Simulation summary

DFT-LDA run on CuTaO3 (space group R-3c, #167) finished: hole mass (harmonic mean over directions) = 2.547 m_e
PET-OMat-S (machine-learned potential) run on Ag2PdO2 (space group Immm, #71), at 2 GPa finished: volume = 14 Å³/atom; vs expt.: Ag2PdO2 (Immm) at ambient pressure: volume = 13.56 Å³/atom (diffraction)
DFT-LDA run on ordered LiTa0.5Nb0.5O3 (space group R-3, #148), uniaxially strained by +0.8% along [0001] finished: mean transverse strain = -0.255 %
DFT (PBEsol) run on Mn2SnS4 (space group Cmmm, #65), under biaxial strain of -2.4% in the (001) plane finished: largest spin moment on one atom = 4.001 μB, energy relative to the unstrained cell = 8.160 meV/atom, mean in-plane stress, positive in tension = -2.827 GPa
MACE-MPA-0 (machine-learned potential) run on ordered SrTi0.5Hf0.5O3 (space group P4/mmm, #123) finished: volume = 13 Å³/atom
DFT-LDA run on epsilon-FeSi-type NiSi finished: density of states within about 0.2 eV of the Fermi level = 0.322 states/eV per atom
DFT (r2SCAN) run on ordered Si0.5Ge2.5N4 (space group Pm, #6), under biaxial strain of +0.75% in the (001) plane finished: energy relative to the unstrained cell = 1.461 meV/atom, mean in-plane stress, positive in tension = 2.788 GPa
DFT (PBEsol) run on ordered Ga0.5Al0.5As (space group Cm, #8) finished: volume = 23 Å³/atom
DFT (PBEsol) run on CoNi2Si6 (space group Immm, #71), under biaxial strain of -1.5% in the (001) plane finished: density of states within about 0.2 eV of the Fermi level = 0.139 states/eV per atom, energy relative to the unstrained cell = 6.219 meV/atom, mean in-plane stress, positive in tension = -5.423 GPa
HSE06+D3(BJ) run on LiCuBr2, sheet, +1% uniaxial strain in its plane, at right angles to a shortest lattice vector (remark: doubtful: the reference from which the result counts may be unsound) finished: electron affinity = 2.7 eV
SevenNet-l3i5 (machine-learned potential) run on CdSiO3 (space group Pmn21, #31) finished: volume = 17 Å³/atom; vs expt.: CdSiO3 (P21/c): volume = 12.62 Å³/atom (293 K, diffraction)
DFT-LDA run on AsSbSe2Te (space group P2/m, #10) finished: energy of formation = -0.1 eV/atom
DFT (PBEsol) run on La2RuAlO6 (space group I4/m, #87), under biaxial strain of -1% in the (001) plane finished: strain normal to the (001) plane = 0.816 %
DFT (PBEsol) run on AgAl (space group P-6m2) finished: lowest optical phonon at the zone centre (negative if imaginary) = 133.0 cm⁻¹
PET-OMAD-S (machine-learned potential) run on 3R-CuRhO2, under biaxial strain of +2.4% in the (0001) plane finished: lowest optical phonon at the zone centre (negative if imaginary) = 123.8 cm⁻¹
DFT (r2SCAN) run on BiScO3 (space group Pnma, #62) finished: calculated smallest direct gap = 3.382 eV